Calculations on In₄Sb₂S₉ (P3̄c1) (temperature: 300) with Boltzmann equation in PET-MAD, on a structure that the potential relaxed and DFT didn't yield a wave-like tunneling fraction of κL at room temperature from the Boltzmann transport equation with a machine learning potential of 36.55 %, a 4ph share of the total scattering rate of heat-carrying phonons at room temperature (phonon BTE with an ML potential) of 11.1 %, a thermal-conductivity-weighted median phonon mean free path at room temperature from the BTE with a machine-learning interatomic potential of 13.7 nm, a lattice thermal conductivity along the a axis at room temperature from the Boltzmann transport equation with a machine learning interatomic potential of 1.13 W/mK, a phononic thermal conductivity κph parallel to the crystallographic b axis at room temperature from the BTE with a machine learning potential (MLP) of 1.13 W/mK and a MLIP-based BTE lattice thermal conductivity along c at room temperature of 1.58 W/mK.
With Boltzmann equation in PET-MAD, on a structure that the potential relaxed and DFT didn't, we obtain for MgGeO₃ (magnesium metagermanate) (P2₁/c) (temperature: 300) a wave-like tunneling fraction of κL at room temperature from the Boltzmann transport equation with a machine learning potential of 8.00 %, a 4ph share of the total scattering rate of heat-carrying phonons at room temperature (phonon BTE with an ML potential) of 3.7 %, a thermal-conductivity-weighted median phonon mean free path at room temperature from the BTE with a machine-learning interatomic potential of 55.8 nm, a lattice thermal conductivity along the a axis at room temperature from the Boltzmann transport equation with a machine learning interatomic potential of 8.29 W/mK, a phononic thermal conductivity κph parallel to the crystallographic b axis at room temperature from the BTE with a machine learning potential (MLP) of 6.29 W/mK and a MLIP-based BTE lattice thermal conductivity along c at room temperature of 9.92 W/mK.
Calculations on MgGa₂Se₄ (magnesium gallium selenide) (I4̄) (temperature: 300) with Boltzmann equation in PET-MAD, on a structure that the potential relaxed and DFT didn't yield a wave-like tunneling fraction of κL at room temperature from the Boltzmann transport equation with a machine learning potential of 1.00 %, a 4ph share of the total scattering rate of heat-carrying phonons at room temperature (phonon BTE with an ML potential) of 7.0 %, a thermal-conductivity-weighted median phonon mean free path at room temperature from the BTE with a machine-learning interatomic potential of 87.7 nm, a lattice thermal conductivity along the a axis at room temperature from the Boltzmann transport equation with a machine learning interatomic potential of 6.39 W/mK, a phononic thermal conductivity κph parallel to the crystallographic b axis at room temperature from the BTE with a machine learning potential (MLP) of 6.39 W/mK and a MLIP-based BTE lattice thermal conductivity along c at room temperature of 9.28 W/mK.
Calculations on Al4TiO8 (C2/m) (temperature: 300) with Boltzmann equation in PET-MAD, on a structure that the potential relaxed and DFT didn't yield a wave-like tunneling fraction of κL at room temperature from the Boltzmann transport equation with a machine learning potential of 5.50 %, a 4ph share of the total scattering rate of heat-carrying phonons at room temperature (phonon BTE with an ML potential) of 7.7 %, a thermal-conductivity-weighted median phonon mean free path at room temperature from the BTE with a machine-learning interatomic potential of 21.8 nm, a lattice thermal conductivity along the a axis at room temperature from the Boltzmann transport equation with a machine learning interatomic potential of 7.75 W/mK, a phononic thermal conductivity κph parallel to the crystallographic b axis at room temperature from the BTE with a machine learning potential (MLP) of 25.42 W/mK and a MLIP-based BTE lattice thermal conductivity along c at room temperature of 10.00 W/mK.
With Boltzmann equation in PET-MAD, on a structure that the potential relaxed and DFT didn't, we obtain for MgGa₂O₄ (magnesium gallium oxide) (P4₁22) (temperature: 300, grain: 50) a wave-like tunneling fraction of κL at room temperature from the Boltzmann transport equation with a machine learning potential of 2.26 %, a 4ph share of the total scattering rate of heat-carrying phonons at room temperature (phonon BTE with an ML potential) of 2.0 %, a thermal-conductivity-weighted median phonon mean free path at room temperature from the BTE with a machine-learning interatomic potential of 175.0 nm, a lattice thermal conductivity along the a axis at room temperature from the Boltzmann transport equation with a machine learning interatomic potential of 24.78 W/mK, a phononic thermal conductivity κph parallel to the crystallographic b axis at room temperature from the BTE with a machine learning potential (MLP) of 24.78 W/mK and a MLIP-based BTE lattice thermal conductivity along c at room temperature of 26.24 W/mK. As measured, MgGa2O4 (spinel, Fd-3m) has a thermal conductivity of 16.26 W/(m K) (single crystal, 298 K).
With Boltzmann equation in PET-MAD, on a structure that the potential relaxed and DFT didn't, we obtain for ThHf₂N₄ (Cmcm) (temperature: 300) a wave-like tunneling fraction of κL at room temperature from the Boltzmann transport equation with a machine learning potential of 5.77 %, a 4ph share of the total scattering rate of heat-carrying phonons at room temperature (phonon BTE with an ML potential) of 11.2 %, a thermal-conductivity-weighted median phonon mean free path at room temperature from the BTE with a machine-learning interatomic potential of 22.0 nm, a lattice thermal conductivity along the a axis at room temperature from the Boltzmann transport equation with a machine learning interatomic potential of 9.71 W/mK, a phononic thermal conductivity κph parallel to the crystallographic b axis at room temperature from the BTE with a machine learning potential (MLP) of 6.85 W/mK and a MLIP-based BTE lattice thermal conductivity along c at room temperature of 5.91 W/mK.
Calculations on orthorhombic magnesium germanium nitride (Pna2₁) (temperature: 300) with Boltzmann equation in PET-MAD, on a structure that the potential relaxed and DFT didn't yield a wave-like tunneling fraction of κL at room temperature from the Boltzmann transport equation with a machine learning potential of 0.40 %, a 4ph share of the total scattering rate of heat-carrying phonons at room temperature (phonon BTE with an ML potential) of 1.8 %, a thermal-conductivity-weighted median phonon mean free path at room temperature from the BTE with a machine-learning interatomic potential of 242.1 nm, a lattice thermal conductivity along the a axis at room temperature from the Boltzmann transport equation with a machine learning interatomic potential of 62.05 W/mK, a phononic thermal conductivity κph parallel to the crystallographic b axis at room temperature from the BTE with a machine learning potential (MLP) of 60.42 W/mK and a MLIP-based BTE lattice thermal conductivity along c at room temperature of 68.21 W/mK.
With Boltzmann equation in PET-MAD, on a structure that the potential relaxed and DFT didn't, we obtain for Cs₂Zn₃S₄ (Ibam) (temperature: 300) a wave-like tunneling fraction of κL at room temperature from the Boltzmann transport equation with a machine learning potential of 12.96 %, a 4ph share of the total scattering rate of heat-carrying phonons at room temperature (phonon BTE with an ML potential) of 14.0 %, a thermal-conductivity-weighted median phonon mean free path at room temperature from the BTE with a machine-learning interatomic potential of 14.7 nm, a lattice thermal conductivity along the a axis at room temperature from the Boltzmann transport equation with a machine learning interatomic potential of 1.42 W/mK, a phononic thermal conductivity κph parallel to the crystallographic b axis at room temperature from the BTE with a machine learning potential (MLP) of 1.24 W/mK and a MLIP-based BTE lattice thermal conductivity along c at room temperature of 0.91 W/mK.
With Boltzmann equation in PET-MAD, on a structure that the potential relaxed and DFT didn't, we obtain for BaMg₂Si₂O₇ (C2/c) (temperature: 300) a wave-like tunneling fraction of κL at room temperature from the Boltzmann transport equation with a machine learning potential of 34.58 %, a 4ph share of the total scattering rate of heat-carrying phonons at room temperature (phonon BTE with an ML potential) of 7.3 %, a thermal-conductivity-weighted median phonon mean free path at room temperature from the BTE with a machine-learning interatomic potential of 23.3 nm, a lattice thermal conductivity along the a axis at room temperature from the Boltzmann transport equation with a machine learning interatomic potential of 1.52 W/mK, a phononic thermal conductivity κph parallel to the crystallographic b axis at room temperature from the BTE with a machine learning potential (MLP) of 2.07 W/mK and a MLIP-based BTE lattice thermal conductivity along c at room temperature of 2.17 W/mK.
With Boltzmann equation in PET-MAD, on a structure that the potential relaxed and DFT didn't, we obtain for InP (indium monophosphide) (F4̄3m) (temperature: 300) a wave-like tunneling fraction of κL at room temperature from the Boltzmann transport equation with a machine learning potential of 0.79 %, a 4ph share of the total scattering rate of heat-carrying phonons at room temperature (phonon BTE with an ML potential) of 32.8 %, a thermal-conductivity-weighted median phonon mean free path at room temperature from the BTE with a machine-learning interatomic potential of 563.2 nm, a lattice thermal conductivity along the a axis at room temperature from the Boltzmann transport equation with a machine learning interatomic potential of 67.03 W/mK, a phononic thermal conductivity κph parallel to the crystallographic b axis at room temperature from the BTE with a machine learning potential (MLP) of 67.03 W/mK and a MLIP-based BTE lattice thermal conductivity along c at room temperature of 67.03 W/mK. In experiments on InP (F-43m), the thermal conductivity is 68 W/(m K) (cubic, 300 K) and the thermal conductivity is 68 W/(m K) (300 K, handbook value).
Calculations on Ga₄TiO₈ (C2/m) (temperature: 300) with Boltzmann equation in PET-MAD, on a structure that the potential relaxed and DFT didn't yield a wave-like tunneling fraction of κL at room temperature from the Boltzmann transport equation with a machine learning potential of 7.84 %, a 4ph share of the total scattering rate of heat-carrying phonons at room temperature (phonon BTE with an ML potential) of 9.7 %, a thermal-conductivity-weighted median phonon mean free path at room temperature from the BTE with a machine-learning interatomic potential of 18.1 nm, a lattice thermal conductivity along the a axis at room temperature from the Boltzmann transport equation with a machine learning interatomic potential of 3.70 W/mK, a phononic thermal conductivity κph parallel to the crystallographic b axis at room temperature from the BTE with a machine learning potential (MLP) of 13.52 W/mK and a MLIP-based BTE lattice thermal conductivity along c at room temperature of 4.70 W/mK.
Calculations on BeGa₂O₄ (Pnma) (temperature: 300) with Boltzmann equation in PET-OMat, on a structure that the potential relaxed and DFT didn't yield a wave-like tunneling fraction of κL at room temperature from the Boltzmann transport equation with a machine learning potential of 6.00 %, a 4ph share of the total scattering rate of heat-carrying phonons at room temperature (phonon BTE with an ML potential) of 7.0 %, a thermal-conductivity-weighted median phonon mean free path at room temperature from the BTE with a machine-learning interatomic potential of 37.1 nm, a lattice thermal conductivity along the a axis at room temperature from the Boltzmann transport equation with a machine learning interatomic potential of 5.39 W/mK, a phononic thermal conductivity κph parallel to the crystallographic b axis at room temperature from the BTE with a machine learning potential (MLP) of 8.34 W/mK and a MLIP-based BTE lattice thermal conductivity along c at room temperature of 10.27 W/mK.
With Boltzmann equation in PET-MAD, on a structure that the potential relaxed and DFT didn't, we obtain for MgGaAlTe4 (I-4) (temperature: 300) a wave-like tunneling fraction of κL at room temperature from the Boltzmann transport equation with a machine learning potential of 0.64 %, a 4ph share of the total scattering rate of heat-carrying phonons at room temperature (phonon BTE with an ML potential) of 8.4 %, a thermal-conductivity-weighted median phonon mean free path at room temperature from the BTE with a machine-learning interatomic potential of 96.8 nm, a lattice thermal conductivity along the a axis at room temperature from the Boltzmann transport equation with a machine learning interatomic potential of 4.64 W/mK, a phononic thermal conductivity κph parallel to the crystallographic b axis at room temperature from the BTE with a machine learning potential (MLP) of 4.64 W/mK and a MLIP-based BTE lattice thermal conductivity along c at room temperature of 6.51 W/mK.
Calculations on Ba3AlP3 (Cmce) (temperature: 300) with Boltzmann equation in PET-MAD, on a structure that the potential relaxed and DFT didn't yield a wave-like tunneling fraction of κL at room temperature from the Boltzmann transport equation with a machine learning potential of 9.94 %, a 4ph share of the total scattering rate of heat-carrying phonons at room temperature (phonon BTE with an ML potential) of 7.1 %, a thermal-conductivity-weighted median phonon mean free path at room temperature from the BTE with a machine-learning interatomic potential of 42.2 nm, a lattice thermal conductivity along the a axis at room temperature from the Boltzmann transport equation with a machine learning interatomic potential of 1.52 W/mK, a phononic thermal conductivity κph parallel to the crystallographic b axis at room temperature from the BTE with a machine learning potential (MLP) of 1.60 W/mK and a MLIP-based BTE lattice thermal conductivity along c at room temperature of 1.67 W/mK.
Calculations on ordered In₀.₅Al₀.₅Sb (R3m) (temperature: 300, grain: 20) with Boltzmann equation in PET-MAD, on a structure that the potential relaxed and DFT didn't yield a wave-like tunneling fraction of κL at room temperature from the Boltzmann transport equation with a machine learning potential of 0.43 %, a 4ph share of the total scattering rate of heat-carrying phonons at room temperature (phonon BTE with an ML potential) of 19.8 %, a thermal-conductivity-weighted median phonon mean free path at room temperature from the BTE with a machine-learning interatomic potential of 150.6 nm, a lattice thermal conductivity along the a axis at room temperature from the Boltzmann transport equation with a machine learning interatomic potential of 15.25 W/mK, a phononic thermal conductivity κph parallel to the crystallographic b axis at room temperature from the BTE with a machine learning potential (MLP) of 15.25 W/mK and a MLIP-based BTE lattice thermal conductivity along c at room temperature of 12.19 W/mK.
With Boltzmann equation in PET-MAD, on a structure that the potential relaxed and DFT didn't, we obtain for CaMg3GeN4 (I41/a) (temperature: 300) a wave-like tunneling fraction of κL at room temperature from the Boltzmann transport equation with a machine learning potential of 20.98 %, a 4ph share of the total scattering rate of heat-carrying phonons at room temperature (phonon BTE with an ML potential) of 5.8 %, a thermal-conductivity-weighted median phonon mean free path at room temperature from the BTE with a machine-learning interatomic potential of 35.2 nm, a lattice thermal conductivity along the a axis at room temperature from the Boltzmann transport equation with a machine learning interatomic potential of 4.30 W/mK, a phononic thermal conductivity κph parallel to the crystallographic b axis at room temperature from the BTE with a machine learning potential (MLP) of 4.30 W/mK and a MLIP-based BTE lattice thermal conductivity along c at room temperature of 3.82 W/mK.
With Boltzmann equation in PET-MAD, on a structure that the potential relaxed and DFT didn't, we obtain for K2TiGeO5 (P4/nmm) (temperature: 300) a wave-like tunneling fraction of κL at room temperature from the Boltzmann transport equation with a machine learning potential of 17.06 %, a 4ph share of the total scattering rate of heat-carrying phonons at room temperature (phonon BTE with an ML potential) of 12.7 %, a thermal-conductivity-weighted median phonon mean free path at room temperature from the BTE with a machine-learning interatomic potential of 6.0 nm, a lattice thermal conductivity along the a axis at room temperature from the Boltzmann transport equation with a machine learning interatomic potential of 3.11 W/mK, a phononic thermal conductivity κph parallel to the crystallographic b axis at room temperature from the BTE with a machine learning potential (MLP) of 3.11 W/mK and a MLIP-based BTE lattice thermal conductivity along c at room temperature of 2.15 W/mK.
Calculations on Cu2ZnSnS4 (Pmn21) (temperature: 300) with Boltzmann equation in PET-MAD, on a structure that the potential relaxed and DFT didn't yield a wave-like tunneling fraction of κL at room temperature from the Boltzmann transport equation with a machine learning potential of 2.00 %, a 4ph share of the total scattering rate of heat-carrying phonons at room temperature (phonon BTE with an ML potential) of 17.0 %, a thermal-conductivity-weighted median phonon mean free path at room temperature from the BTE with a machine-learning interatomic potential of 132.0 nm, a lattice thermal conductivity along the a axis at room temperature from the Boltzmann transport equation with a machine learning interatomic potential of 7.34 W/mK, a phononic thermal conductivity κph parallel to the crystallographic b axis at room temperature from the BTE with a machine learning potential (MLP) of 7.31 W/mK and a MLIP-based BTE lattice thermal conductivity along c at room temperature of 7.38 W/mK. Experimentally, Cu2ZnSnS4 (I-4) has a thermal conductivity of 4.72 W/(m K) (300 K).
Calculations on CdTe (cadmium(II) telluride) (F4̄3m) (temperature: 300) with Boltzmann equation in PET-MAD, on a structure that the potential relaxed and DFT didn't yield a wave-like tunneling fraction of κL at room temperature from the Boltzmann transport equation with a machine learning potential of 2.12 %, a 4ph share of the total scattering rate of heat-carrying phonons at room temperature (phonon BTE with an ML potential) of 37.9 %, a thermal-conductivity-weighted median phonon mean free path at room temperature from the BTE with a machine-learning interatomic potential of 176.1 nm, a lattice thermal conductivity along the a axis at room temperature from the Boltzmann transport equation with a machine learning interatomic potential of 5.54 W/mK, a phononic thermal conductivity κph parallel to the crystallographic b axis at room temperature from the BTE with a machine learning potential (MLP) of 5.54 W/mK and a MLIP-based BTE lattice thermal conductivity along c at room temperature of 5.54 W/mK. In the lab, CdTe (F-43m) shows a thermal conductivity of 0.06 W/(cm K) (300 K) and a thermal conductivity of 7.5 W/(m K) (300 K).
Calculations on K₃Ag₃As₂ (R3̄m) (temperature: 300) with Boltzmann equation in PET-MAD, on a structure that the potential relaxed and DFT didn't yield a wave-like tunneling fraction of κL at room temperature from the Boltzmann transport equation with a machine learning potential of 20.60 %, a 4ph share of the total scattering rate of heat-carrying phonons at room temperature (phonon BTE with an ML potential) of 16.8 %, a thermal-conductivity-weighted median phonon mean free path at room temperature from the BTE with a machine-learning interatomic potential of 6.1 nm, a lattice thermal conductivity along the a axis at room temperature from the Boltzmann transport equation with a machine learning interatomic potential of 0.66 W/mK, a phononic thermal conductivity κph parallel to the crystallographic b axis at room temperature from the BTE with a machine learning potential (MLP) of 0.66 W/mK and a MLIP-based BTE lattice thermal conductivity along c at room temperature of 0.58 W/mK.
With Boltzmann equation in PET-MAD, on a structure that the potential relaxed and DFT didn't, we obtain for alpha-Ga₄GeO₈ (temperature: 300, grain: 20) a wave-like tunneling fraction of κL at room temperature from the Boltzmann transport equation with a machine learning potential of 2.51 %, a 4ph share of the total scattering rate of heat-carrying phonons at room temperature (phonon BTE with an ML potential) of 4.7 %, a thermal-conductivity-weighted median phonon mean free path at room temperature from the BTE with a machine-learning interatomic potential of 50.3 nm, a lattice thermal conductivity along the a axis at room temperature from the Boltzmann transport equation with a machine learning interatomic potential of 9.03 W/mK, a phononic thermal conductivity κph parallel to the crystallographic b axis at room temperature from the BTE with a machine learning potential (MLP) of 22.27 W/mK and a MLIP-based BTE lattice thermal conductivity along c at room temperature of 12.86 W/mK.
Calculations on Ga2O3 (C2/m) (temperature: 300) with Boltzmann equation in PET-MAD, on a structure that the potential relaxed and DFT didn't yield a wave-like tunneling fraction of κL at room temperature from the Boltzmann transport equation with a machine learning potential of 1.92 %, a 4ph share of the total scattering rate of heat-carrying phonons at room temperature (phonon BTE with an ML potential) of 5.4 %, a thermal-conductivity-weighted median phonon mean free path at room temperature from the BTE with a machine-learning interatomic potential of 51.6 nm, a lattice thermal conductivity along the a axis at room temperature from the Boltzmann transport equation with a machine learning interatomic potential of 10.98 W/mK, a phononic thermal conductivity κph parallel to the crystallographic b axis at room temperature from the BTE with a machine learning potential (MLP) of 20.54 W/mK and a MLIP-based BTE lattice thermal conductivity along c at room temperature of 16.05 W/mK. Experiment gives Ga2O3 (β, C2/m) a thermal conductivity of 21 W/(m K).
Calculations on AgIn₃Se₅ (P1) (temperature: 300) with Boltzmann equation in PET-MAD, on a structure that the potential relaxed and DFT didn't yield a wave-like tunneling fraction of κL at room temperature from the Boltzmann transport equation with a machine learning potential of 5.55 %, a 4ph share of the total scattering rate of heat-carrying phonons at room temperature (phonon BTE with an ML potential) of 19.9 %, a thermal-conductivity-weighted median phonon mean free path at room temperature from the BTE with a machine-learning interatomic potential of 62.6 nm, a lattice thermal conductivity along the a axis at room temperature from the Boltzmann transport equation with a machine learning interatomic potential of 1.28 W/mK, a phononic thermal conductivity κph parallel to the crystallographic b axis at room temperature from the BTE with a machine learning potential (MLP) of 1.28 W/mK and a MLIP-based BTE lattice thermal conductivity along c at room temperature of 1.60 W/mK.
With Boltzmann equation in PET-MAD, on a structure that the potential relaxed and DFT didn't, we obtain for stannite Cu₂ZnSiTe₄ (I4̄2m) (temperature: 300) a wave-like tunneling fraction of κL at room temperature from the Boltzmann transport equation with a machine learning potential of 0.74 %, a 4ph share of the total scattering rate of heat-carrying phonons at room temperature (phonon BTE with an ML potential) of 15.5 %, a thermal-conductivity-weighted median phonon mean free path at room temperature from the BTE with a machine-learning interatomic potential of 199.3 nm, a lattice thermal conductivity along the a axis at room temperature from the Boltzmann transport equation with a machine learning interatomic potential of 10.34 W/mK, a phononic thermal conductivity κph parallel to the crystallographic b axis at room temperature from the BTE with a machine learning potential (MLP) of 10.34 W/mK and a MLIP-based BTE lattice thermal conductivity along c at room temperature of 9.91 W/mK.